Computed values

CaCu2TeBr2 in P-3m1; HSEsol; theoretical bandgap energy 0.3 eV
Sc3Pd2Au5Zn4 in R-3m; r²SCAN; density 11.34 g cm⁻³; decomposition energy ΔEd (compound minus competing phases) 77 meV/atom; cohesion energy 3.71 eV per atom; DOS at EF 0.40 per eV per atom
IrPt2B2 in P63/mmc; r²SCAN; density 16.67 g cm⁻³; decomposition energy ΔEd (compound minus competing phases) 59 meV/atom; cohesion energy 6.39 eV per atom; DOS at EF 0.38 per eV per atom
BaCu2S2 in Pnma; r²SCAN; average volume per atom 19 Å3/atom [expt.: volume 19.67 Å³/atom (diffraction)]
Li2VO2 in P-3m1; HSE; average volume per atom 9 Å3/atom
TmMn6GaGe5 in Cmm2; r²SCAN (remark: 4f moments left out); maximum local magnetic moment 3.18 Bohr magnetons; μ0M 0.00 T; absolute DOS spin polarization at EF 0.0 %; energy gain of the FM state over the most stable alternative spin configuration -24 meV per magnetic atom
cubic antiperovskite Ba3SnO; HSE; theoretical bandgap energy 0.0 eV
nickel monogermanide in P63/mmc; r²SCAN; average volume per atom 14 Å3/atom [expt.: NiGe (Pnma): volume 13.40 Å³/atom (diffraction)]
CrP2O6 in C2; r2SCAN+U; E_form -2.3 eV per atom
calcium dicarbide in I4/mmm; HSE; theoretical bandgap energy 2.6 eV
BaSbN in Pnma; r2SCAN+rVV10; E_form -0.6 eV per atom
Co4P in P-421c; r²SCAN; maximum local magnetic moment 1.63 Bohr magnetons; μ0M 1.30 T; absolute DOS spin polarization at EF 65 %; energy gain of the FM state over the most stable alternative spin configuration 119 meV per magnetic atom
bixbyite-type dipraseodymium trioxide; r²SCAN; average volume per atom 18 Å3/atom [expt.: Pr2O3 (P321): volume 15.40 Å³/atom (diffraction)]
Ta9W2B8 in Immm; GGA-PBE; density 14.89 g cm⁻³; decomposition energy ΔEd (compound minus competing phases) 6 meV/atom; cohesion energy 8.07 eV per atom; DOS at EF 0.25 per eV per atom
K3Au3Sb2 in R-3m; GGA-PBE; density 6.21 g cm⁻³; decomposition energy ΔEd (compound minus competing phases) -61 meV/atom; cohesion energy 2.61 eV per atom
YCrO4 in I41/amd; r2SCAN+U+rVV10; maximum local magnetic moment 0.80 Bohr magnetons; μ0M 0.15 T; energy gain of the FM state over the most stable alternative spin configuration 5 meV per magnetic atom
CsRh2Sb2 in I4/mmm; r²SCAN; bulk modulus K 40 GPa
Li3FeNbO5 in Cm; HSE; maximum local magnetic moment 3.41 Bohr magnetons; μ0M 0.00 T; energy gain of the FM state over the most stable alternative spin configuration -34 meV per magnetic atom
kotulskite (palladium monotelluride) in P63/mmc; r²SCAN; average volume per atom 22 Å3/atom [expt.: volume 21.17 Å³/atom (diffraction)]
UCr2B6 in Immm; r²SCAN; E_form -0.6 eV per atom
LiAl11P10Te2 in P1; r²SCAN; E_form -0.7 eV per atom
Ba3Pt3F16 in P-1; G0W0@HSE06; lowest direct QP gap from one-shot GW starting from HSE06 5.56 eV; minimum direct gap minus fundamental gap (G0W0 on HSE06) 0.04 eV
Ti2N2ICl in Pmm2; r²SCAN; net spin moment 0.0 μB/atom
AgMn3O6 in P2/m; r2SCAN+U; maximum local magnetic moment 3.29 Bohr magnetons; μ0M 0.09 T; energy gain of the FM state over the most stable alternative spin configuration -14 meV per magnetic atom